{"formula": "InGa3P3Sb", "sg": "#156", "xc": "BEEF-vdW", "remark": "without LO-TO splitting", "highest optical phonon frequency at Γ [cm⁻¹]": 347}
{"formula": "NaAlAsH", "sg": "#186", "xc": "r2SCAN", "remark": "without LO-TO splitting", "highest optical phonon frequency at Γ [cm⁻¹]": 1674}
{"formula": "Rb2FeSe2", "sg": "#72", "xc": "PET-OMat-S (machine-learned potential)", "remark": "without LO-TO splitting", "highest optical phonon frequency at Γ [cm⁻¹]": 217}
{"formula": "Ga2AlAs3", "sg": "#21", "xc": "PET-OMat-S (machine-learned potential)", "remark": "without LO-TO splitting", "highest optical phonon frequency at Γ [cm⁻¹]": 350}
{"formula": "Mg2SiO4", "sg": "Fd-3m", "xc": "PBEsol", "remark": "without LO-TO splitting", "highest optical phonon frequency at Γ [cm⁻¹]": 810, "measured": "highest zone-centre phonon = 837 cm⁻¹ (spinel, powder, micro-Raman)"}
{"formula": "HfSn2GeO8", "sg": "#65", "xc": "MACE-MPA-0 (machine-learned potential)", "remark": "without LO-TO splitting", "highest optical phonon frequency at Γ [cm⁻¹]": 747}
{"formula": "Co2FeAl4", "sg": "#107", "xc": "PBEsol", "remark": "without LO-TO splitting", "highest optical phonon frequency at Γ [cm⁻¹]": 360}
{"formula": "Ba2NbMoO6", "sg": "Fm-3m", "xc": "r2SCAN", "remark": "not the ground state; doubtful; without LO-TO splitting", "highest optical phonon frequency at Γ [cm⁻¹]": 691}
{"formula": "TiMo5NiPt", "sg": "#25", "xc": "SevenNet-0 (machine-learned potential)", "remark": "without LO-TO splitting", "highest optical phonon frequency at Γ [cm⁻¹]": 301}
{"formula": "CBrN", "sg": "#44", "xc": "rVV10", "remark": "without LO-TO splitting", "highest optical phonon frequency at Γ [cm⁻¹]": 2163, "measured": "CBrN (Pmmn): highest zone-centre phonon = 2190 cm⁻¹ (polycrystal, 78 K, Raman)"}
{"formula": "KLiTlBi", "sg": "#160", "xc": "PBEsol+D3(BJ)", "remark": "doubtful: it relaxed to a cell whose proportions differ from the given one's by over 8%; without LO-TO splitting", "highest optical phonon frequency at Γ [cm⁻¹]": 341}
{"formula": "In3Ga4AlAs8", "sg": "#6", "xc": "PET-OMAD-S (machine-learned potential)", "remark": "without LO-TO splitting", "highest optical phonon frequency at Γ [cm⁻¹]": 354}
{"formula": "Ga2InB2As5", "sg": "#44", "xc": "MACE-MPA-0 (machine-learned potential)", "remark": "without LO-TO splitting", "highest optical phonon frequency at Γ [cm⁻¹]": 433}
{"formula": "Sn4B2TeSe", "sg": "#187", "xc": "PBEsol", "remark": "without LO-TO splitting", "highest optical phonon frequency at Γ [cm⁻¹]": 351}
{"formula": "Ni3Cu3Ga2", "sg": "#47", "xc": "PBEsol", "remark": "without LO-TO splitting", "highest optical phonon frequency at Γ [cm⁻¹]": 272}
{"formula": "B4P3As", "sg": "#121", "xc": "PBEsol", "remark": "without LO-TO splitting", "highest optical phonon frequency at Γ [cm⁻¹]": 802}
{"formula": "CoAl8", "sg": "#139", "xc": "PET-OMat-S (machine-learned potential)", "remark": "without LO-TO splitting", "highest optical phonon frequency at Γ [cm⁻¹]": 361}
{"formula": "LaYScAlO6", "sg": "#146", "case": "(0001) plane strained biaxially by +1.6%, remaining dimensions unchanged", "xc": "PBEsol", "remark": "without LO-TO splitting", "highest optical phonon frequency at Γ [cm⁻¹]": 674}
{"formula": "CdBr2", "case": "sheet, -1% uniaxial strain in its plane, at right angles to a shortest lattice vector", "xc": "PBEsol", "remark": "without LO-TO splitting", "highest optical phonon frequency at Γ [cm⁻¹]": 181}
{"formula": "LaNi12B6", "sg": "R-3m", "xc": "PBEsol", "remark": "without LO-TO splitting", "highest optical phonon frequency at Γ [cm⁻¹]": 631}
{"formula": "ScAgZn6", "sg": "#123", "xc": "SevenNet-0 (machine-learned potential)", "remark": "doubtful: it relaxed to a cell whose proportions differ from the given one's by over 8%; without LO-TO splitting", "highest optical phonon frequency at Γ [cm⁻¹]": 185}
{"formula": "K2SeCl4I2", "sg": "#139", "xc": "PET-OMat-S (machine-learned potential)", "remark": "without LO-TO splitting", "highest optical phonon frequency at Γ [cm⁻¹]": 255}
{"formula": "Mg4RhCd2Ag", "sg": "#166", "xc": "SevenNet-0 (machine-learned potential)", "remark": "without LO-TO splitting", "highest optical phonon frequency at Γ [cm⁻¹]": 231}
{"formula": "Zr4WC4", "sg": "#87", "xc": "HSE06", "remark": "without LO-TO splitting", "highest optical phonon frequency at Γ [cm⁻¹]": 692}